Simulation summary

[DD-RSH-CAM with spin-orbit coupling] tetragonal strontium hydride fluoride [P42/mmc]: calculated VBM–CBM gap = 6.75 eV
[DFT-HSE06] cubic Li3NbSe4 [P-43m]: calculated VBM–CBM gap = 3.08 eV
[DFT-HSE06] HgTiO3 [R-3c]: calculated VBM–CBM gap = 2.82 eV
[DFT-HSE06] orthorhombic Cu3Br2Cl [Imm2]: calculated VBM–CBM gap = 2.29 eV
[DD-RSH-CAM with spin-orbit coupling] CsLiCl2 [P4/nmm]: calculated VBM–CBM gap = 8.80 eV
[DFT-HSE06] tetragonal Cd3BeTe4 [P-4m2]: calculated VBM–CBM gap = 1.87 eV
[DFT-r2SCAN] trigonal Hf2PON [P3m1]: calculated VBM–CBM gap = 0.59 eV
[DFT-PBE] cubic Th3Sn [Pm-3n]: calculated VBM–CBM gap = 0.00 eV
[DFT-HSE06] monoclinic Y2PoO2 [C2/c]: calculated VBM–CBM gap = 1.74 eV
[DFT-r2SCAN] alpha-sodium aluminate: calculated VBM–CBM gap = 5.97 eV
[HSE06+D3] orthorhombic TlBi2O2Cl5 [C2221]: calculated VBM–CBM gap = 2.85 eV
[DFT-HSE06] orthorhombic Ba2InSbSe5 [Cmc21]: calculated VBM–CBM gap = 1.48 eV [experimental value: band gap 1.92 eV (powder)]
[r2SCAN+rVV10] rhombohedral Ba3Ag4S5 [R-3m]: calculated VBM–CBM gap = 1.61 eV
[DFT-r2SCAN] cubic Ac2ZnGeO6 [Fm-3m]: calculated VBM–CBM gap = 3.46 eV
[DFT-r2SCAN] K2CeO3 [C2/m]: calculated VBM–CBM gap = 2.62 eV
[DFT-PBE] HgCo2S2 [I4/mmm], no spin: calculated VBM–CBM gap = 0.00 eV
[DFT-r2SCAN] TbNi2B6 [Immm] (remark: 4f levels left out): calculated VBM–CBM gap = 0.00 eV
[DFT-r2SCAN] LiI·H2O [Cmcm]: calculated VBM–CBM gap = 4.29 eV
[DFT-PBE] rock-salt cerium monosulfide: calculated VBM–CBM gap = 0.00 eV [experimental value: band gap 0 eV (cubic, metallic, no gap)]
[r2SCAN+rVV10] cubic V3AlH [Pm-3m]: calculated VBM–CBM gap = 0.00 eV
[DFT-HSE06] orthorhombic CsMoO2F3 [Imma]: calculated VBM–CBM gap = 5.15 eV
[DFT-PBEsol] ZrBH [R-3m]: calculated VBM–CBM gap = 0.00 eV
[r2SCAN+rVV10] monoclinic CuPO4 [C2/c]: calculated VBM–CBM gap = 0.99 eV
[DFT-HSE06] monoclinic bismuth dioxide [C2/c]: calculated VBM–CBM gap = 2.35 eV [experimental value: optical gap 2.0 eV (monoclinic, powder, UV-Vis diffuse reflectance)]
[DFT-r2SCAN] NbIr3 [Pm-3m]: calculated VBM–CBM gap = 0.00 eV
[DFT-r2SCAN] monoclinic K4Zr6SbTe11 [Pm]: calculated VBM–CBM gap = 0.00 eV
[DFT-HSE06] orthorhombic LiIO2Cl2 [Cmcm]: calculated VBM–CBM gap = 3.57 eV
[DFT-HSE06] TiSnO4 [Cmmm]: calculated VBM–CBM gap = 3.43 eV
[DFT-HSE06] trigonal palladium metaarsenate [P-31m]: calculated VBM–CBM gap = 3.46 eV
[DFT-HSE06] tetragonal KCuO [I4/mmm]: calculated VBM–CBM gap = 2.93 eV
[DFT-r2SCAN] Na2ThAs2 [Pnma]: calculated VBM–CBM gap = 0.07 eV
[DFT-r2SCAN] cubic Zr6Nb2C7 [Fm-3m]: calculated VBM–CBM gap = 0.00 eV